NiRhF6 (P-3)
functional: OFR2
remark: doubtful: it includes the strain energy of another functional's geometry
energy relative to the R-3 order: 22.62 meV/atom

GeSSe (P63mc)
functional: rev-vdW-DF2
formation energy: -0.2 eV per atom

KLi2Pb2Cl8 (P-1)
functional: PET-MAD-S 1.6 (machine-learned potential)
lowest optical phonon at the zone centre (negative if imaginary): -116.3 cm⁻¹

NbVRu3Si2 (R3m), +1% biaxial strain in the (0001) plane
functional: AM05
density of states within about 0.2 eV of the Fermi level: 0.131 states/eV per atom

HgScAu (P-62m)
functional: hybrid DFT (HSE06)
computed band gap: 0.0 eV

Mn5Si3 (P63/mcm), +1% biaxial strain in the (0001) plane
functional: DFT (r2SCAN)
remark: doubtful: the average over energy may be far from the value at the Fermi level itself, and can even change the other way
density of states within about 0.4 eV of the Fermi level: 0.945 states/eV per atom

InAl5As4P2 (P3m1)
functional: hybrid DFT (HSE06)
computed band gap: 2.3 eV

Fe2Pd3Pt2Ni (Amm2), -3% uniaxial strain along [010]
functional: DFT-PBEsol
net magnetic moment: 1.0 μB per atom

V3Zn (Pm-3m), spins alternating (111) planes
functional: DFT (LDA)
density of states within about 0.4 eV of the Fermi level: 1.268 states/eV per atom
largest spin moment on one atom: 0.000 μB

SnIBr2 (C2/m), -3% biaxial strain in the (001) plane, other dimensions held
functional: r2SCANh
computed band gap: 2.9 eV

MnRhNiZn (Pmmm)
functional: DFT-PBEsol
density of states within about 0.2 eV of the Fermi level: 0.472 states/eV per atom
spin polarisation near the Fermi level: 45.33 %
largest spin moment on one atom: 3.411 μB
magnetocrystalline anisotropy (positive for an easy axis): -0.029 meV/atom
magnetocrystalline anisotropy per volume (positive for an easy axis): -0.378 MJ/m³
orbital moment of the most magnetic element: 0.015 μB

SmHO2 (P21/m)
functional: DFT-PBEsol
mean distance from the Sm site to its 7 nearest neighbours: 2.378 Å

Ta2WFe (P4/mmm), no spin
functional: DFT (LDA)
volume: 15 Å³ per atom

RbAg2AuS2 (C2/c)
functional: MS-B86bl
computed smallest direct gap: 1.854 eV

Ca2OF2 (P-3m1)
functional: DFT (LDA)
volume: 13 Å³ per atom

SrCa3Ti4O12 (Amm2)
functional: MACE-MPA-0+D3(BJ) (machine-learned potential)
volume: 11 Å³ per atom

Sc2VAsO8 (Amm2)
functional: DFT (r2SCAN)
median energy of the optical transitions: 7.723 eV

InAl4P2As3 (I-4m2)
functional: hybrid DFT (HSE06)
computed smallest direct gap: 1.954 eV
hole mass (harmonic mean over directions): 0.290 m_e
shear modulus (Hill average): 42.89 GPa
Young's modulus (Hill average): 108.7 GPa
elastic constant C11: 143.9 GPa
elastic constant C12: 31.93 GPa

MgPd4Zn2Ga (Cmmm)
functional: DFT (r2SCAN)
longest distance from Zn to its first shell of neighbours: 3.056 Å

Cu2CdTiTe4 (I-42m)
functional: DFT (r2SCAN)
volume: 29 Å³ per atom

SrLaCu2Ge12 (I4/mmm)
functional: PET-OMAD-S (machine-learned potential)
formation energy: -0.1 eV per atom

Na2CdGeS4 (I-42m)
functional: AM05
hole mass (harmonic mean over directions): 1.443 m_e

bismuth dioxide (C2/c), +3% biaxial strain in the (001) plane
functional: GW (G0W0@r2SCAN)
computed smallest direct gap: 2.122 eV
measured: unstrained BiO2 (C2/c): optical gap = 2.0 eV (at an unstated temperature)

Pb6Cd4Se4TeS5 (Pm)
functional: TASK
mean electron effective mass: 0.21 electron masses